First-principles data

K4RuN6O12 (space group R-3) by AM05 => theoretical max. energy gap near EF 2.389 eV, theoretical E_gap (HOMO-LUMO) 2.389 eV
TlSnCl3 (space group R3c), Bi substituting for Sn, 1 in 6 by r2SCAN meta-GGA => theoretical max. energy gap near EF 1.473 eV, theoretical E_gap (HOMO-LUMO) 0.000 eV
monoclinic MgCd₂Se₃ (space group Cm, No. 8), substitutional P impurity at the Se site (P_Se) (site 2 of 6), 1 in 12 by DFT (PBEsol) (remark: doubtful: it relaxed to a cell whose proportions differ from the given one's by over 8%) => theoretical max. energy gap near EF 0.801 eV, theoretical E_gap (HOMO-LUMO) 0.000 eV
CsNiC2N2Br (space group I4/mmm), neutral N vacancy, 28-atom cell by HSE06 hybrid DFT => theoretical max. energy gap near EF 2.422 eV, theoretical E_gap (HOMO-LUMO) 2.422 eV, total spin moment ms of the cell 5 Bohr magnetons, maximum spin magnetic moment on a single atom 1.713 Bohr magnetons
YSc4In3N8 (space group C2/m), P substituting for N (next to 2 In, 2 Sc and 2 Y), 1 in 16 by MS0 => theoretical max. energy gap near EF 0.829 eV, theoretical E_gap (HOMO-LUMO) 0.829 eV
orthorhombic LaYO₃ (space group Pnma, No. 62), substitutional Sr impurity at the Y site (Sr_Y), 1 in 8 by HSE06 hybrid DFT (remark: doubtful: the k-mesh, or the interpolation on it, may be too coarse) => theoretical max. energy gap near EF 5.990 eV, theoretical E_gap (HOMO-LUMO) 0.000 eV
orthorhombic Fr₄AuBr₃ (space group Cmmm, No. 65), substitutional Ag impurity at the Au site (Ag_Au), 1 in 4 by RS-DDH => theoretical max. energy gap near EF 3.794 eV, theoretical E_gap (HOMO-LUMO) 3.794 eV
tetragonal GeO₂, substitutional Te impurity at the Ge site (Te_Ge), 1 in 8 by DD-RSH-CAM => theoretical max. energy gap near EF 2.687 eV, theoretical E_gap (HOMO-LUMO) 2.687 eV; vs observed: undoped GeO2 (rutile, P42/mnm): band gap 4.6 eV (single crystal, spectroscopic ellipsometry)
tetragonal CuHg₂AlSe₄ (space group I4̄, No. 82), substitutional In impurity at the Al site (In_Al), 1 in 4 by HSE06 hybrid DFT => theoretical max. energy gap near EF 0.719 eV, theoretical E_gap (HOMO-LUMO) 0.719 eV
monoclinic Ga₂Al₅As₇ (space group Cm, No. 8), neutral vacancy on the Al sublattice (V_Al) (site 2 of 5), 42-atom cell by SOGGA => theoretical max. energy gap near EF 1.071 eV, theoretical E_gap (HOMO-LUMO) 0.000 eV
tetragonal RbNaO (space group P4/nmm, No. 129) by mBJ => theoretical max. energy gap near EF 4.650 eV, theoretical E_gap (HOMO-LUMO) 4.650 eV
rhombohedral Na₂CaPbCl₆ (space group R3, No. 146), substitutional Br impurity at the Cl site (Br_Cl) (site 2 of 2), 1 in 18 by DD-r2SCANH => theoretical max. energy gap near EF 6.979 eV, theoretical E_gap (HOMO-LUMO) 6.979 eV
tetragonal LuGe₂TaO₈ (space group I4̄, No. 82), neutral vacancy on the Ge sublattice (V_Ge) (site 2 of 2), 24-atom cell by DFT-LDA (remark: doubtful) => theoretical max. energy gap near EF 2.652 eV
triclinic GaAl₇P₄As₄ (space group P1, No. 1), neutral vacancy on the P sublattice (V_P) (site 4 of 4), 32-atom cell by HSE06 hybrid DFT (remark: doubtful: a missing or small moment may come from starting with too little spin, or none) => theoretical max. energy gap near EF 0.627 eV, total spin moment ms of the cell 0.000 Bohr magnetons, maximum spin magnetic moment on a single atom 0.000 Bohr magnetons
orthorhombic CuGeO3 (space group Pmma), Se substituting for Ge, 25% Se by r2SCAN-L (remark: not the ground state; doubtful) => theoretical max. energy gap near EF 0.514 eV; vs observed: undoped CuGeO3 (Pmma): optical gap 3.5 eV (roughly, at an unstated temperature, from the absorption edge)
InGaO₃ II, substitutional Hg impurity at the In site (Hg_In), 1 in 8 by DFT (PBEsol) => theoretical max. energy gap near EF 0.730 eV, theoretical E_gap (HOMO-LUMO) 0.000 eV; vs observed: undoped InGaO3 (β-Ga2O3 type, C2/m): band gap 3.3 eV (approximate)